First-principles data

1. wurtzite InSb(11-20) slab [P63mc, no. 186], film 4.6 angstroms in thickness: rev-vdW-DF2 ionization potential 5.15 eV [experimental value: InSb (F-43m): ionisation energy 4.77 eV]
2. ordered Hf0.5Ti0.5Si(100) slab [Pmn21, no. 31], film 3.7 angstroms in thickness: PBE (remark: doubtful: it includes the strain energy of another functional's geometry) surface energy 1.90 J/m2
3. 2H-MoTe2, ultrathin sheet, N = 3 layers: rev-vdW-DF2 hole mass (harmonic mean over directions) 1.451 m_e
4. TiRuAgAl [F-43m]: PBE formation energy -0.32 eV/atom
5. In2Ga3P2Sb3 [Imm2, no. 44]: HSE06 (remark: doubtful: it includes the strain energy of another functional's geometry) energy of mixing from In5P2Sb3 and Ga5P2Sb3 in the Imm2 structure -6.365 meV/atom
6. trirutile-type MgTa2O6(100) slab, film 4.7 angstroms in thickness: PBEsol surface energy 1.15 J/m2
7. WSSe [Cm, no. 8]: PBE+D3(BJ) formation energy -0.74 eV/atom
8. TaW3S8 [Cm, no. 8]: PBE+D3(BJ) mean spacing of the layers 5.930 Å
9. ordered PtSi0.5Ge0.5(010) slab [Pmc21, no. 26], film 18.3 angstroms in thickness: rev-vdW-DF2 (remark: doubtful: it includes the strain energy of another functional's geometry) surface energy 1.91 J/m2
10. Ru: PBEsol volume 13.3 Å³/atom [experimental value: volume 13.57 Å³/atom (diffraction)]
11. HfNiSi2 [Pmn21]: SevenNet-l3i5 (machine-learned potential) formation energy -0.58 eV/atom
12. Cu5ZnS4Te2 [P3m1, no. 156], Te-site Sb (Sb_Te) (5-fold site), 1 out of 6: PBE lattice constant a 3.842 Å, lattice constant c 19.56 Å, mean distance from the doped site to its 5 nearest neighbours 2.624 Å, change in volume per atom -0.991 %